DFT results

hcp Ni, ferromagnetic (0001) planes stacked antiferromagnetically by DFT-PBEsol => largest spin moment on one atom 0.155 μB; vs observed: Ni (fcc, Fm-3m): ordered moment 0.6 μB (for Ni, 0 K, neutron diffraction)
CuCrSnS4 in Imma, +4.5% shear strain between [100] and [001] by PBEsol+U => largest spin moment on one atom 3.127 μB
1T-MnLi2O2 by DFT-PBE => largest spin moment on one atom 4.159 μB
FeAgO2 in Cmcm, #63 by DFT-PBE => largest spin moment on one atom 3.579 μB
CrCo6Ge6 in P6/mmm, #191 by DFT-PBE => largest spin moment on one atom 3.260 μB
MnCl2 in C2/m, #12, -1.2% (001) biaxial strain by rev-vdW-DF2 => largest spin moment on one atom 4.392 μB, energy relative to the unstrained cell 1.827 meV/atom, mean in-plane stress, positive in tension -0.925 GPa
MnCsCl3 in R-3m, #166 by DFT (LDA) (remark: not the ground state) => largest spin moment on one atom 4.740 μB
VZnLi2F7 in Imma, #74 by DFT-r2SCAN => largest spin moment on one atom 1.860 μB
Cs2VO3 in Cmcm by DFT-r2SCAN => largest spin moment on one atom 1.040 μB
Mn2Rb3O4 in Cmcm, #63 by DFT-r2SCAN => largest spin moment on one atom 3.450 μB
Rb2Mn4O9 in P42/m by PBE+U => largest spin moment on one atom 3.020 μB
Hg3RuEu10 in P6_3/mmc, #194 by PBE+U => largest spin moment on one atom 6.860 μB
ReAu2Cl6 in R-3 by DFT (LDA) (remark: not the ground state) => largest spin moment on one atom 0.549 μB
CaMgCoF6 in P-31c by PBE+U => largest spin moment on one atom 2.790 μB
LiNbO3-type TiMnO3, -3% (0001) biaxial strain by DFT-PBE => largest spin moment on one atom 4.140 μB, energy relative to the unstrained cell 18.74 meV/atom, mean in-plane stress, positive in tension -9.016 GPa; vs observed: unstrained TiMnO3 (R3c): ordered moment 3.9 μB (for Mn, 2 K, neutron diffraction)
LiFeHf2O6 in Amm2 by DFT-HSE06 (remark: not the ground state) => largest spin moment on one atom 4.139 μB
CrCdO3 in Pnma, #62 by PBE+U => largest spin moment on one atom 2.120 μB
Hg2MnO3 in Pmmn, #59 by PBE+U => largest spin moment on one atom 4.520 μB
Mn3AsO7 in R3m, #160 by PBE+U => largest spin moment on one atom 4.010 μB
PtRuCs4F12 in P-3m1, #164 by DFT-r2SCAN => largest spin moment on one atom 1.199 μB
rokühnite (H4FeO2Cl2), +1% (010) biaxial strain by PBEsol+U => largest spin moment on one atom 3.775 μB
WCuSr2O6 in Fm-3m, #225 by HSEsol => largest spin moment on one atom 0.761 μB; vs observed: WCuSr2O6 (I4/m): ordered moment 0.57 μB (for Cu, at 3 K, by neutron diffraction, on a powder)
FeAgCs2F6 in P-3m1, #164 by PBE+U => largest spin moment on one atom 4.400 μB
Al3Ni4Sc2C3 in Cmcm, #63 by DFT-PBE => largest spin moment on one atom 0.000 μB
MnHfSr2O6 in P4/mmm, #123 by DFT-r2SCAN (remark: not the ground state) => largest spin moment on one atom 2.924 μB
Ni3Cu3Mn2 in P-4m2, #115 by DFT-PBEsol => largest spin moment on one atom 3.543 μB
MnTe in Cmcm, +4.5% biaxial strain in the (001) plane by DFT-r2SCAN (remark: doubtful: it relaxed to a cell whose proportions differ from the given one's by over 8%) => largest spin moment on one atom 4.368 μB, energy relative to the unstrained cell 29.37 meV/atom, mean in-plane stress, positive in tension 4.065 GPa; vs observed: unstrained MnTe (NiAs type, P63/mmc): ordered moment 5 μB (for Mn)
TaPb2CeO6 in R3, #146 by DFT-PBE (remark: doubtful) => largest spin moment on one atom 0.862 μB
V2MnP2O10 in Fdd2, #43 by DFT-r2SCAN => largest spin moment on one atom 4.650 μB
V2Pt2O7 in Fd-3m, #227 by PBE+U => largest spin moment on one atom 1.950 μB
Pb3V in Pm-3n, #223 by DFT-PBEsol (remark: doubtful) => largest spin moment on one atom 2.669 μB
Cr2O3F in Amm2, #38 by PBE+U => largest spin moment on one atom 2.810 μB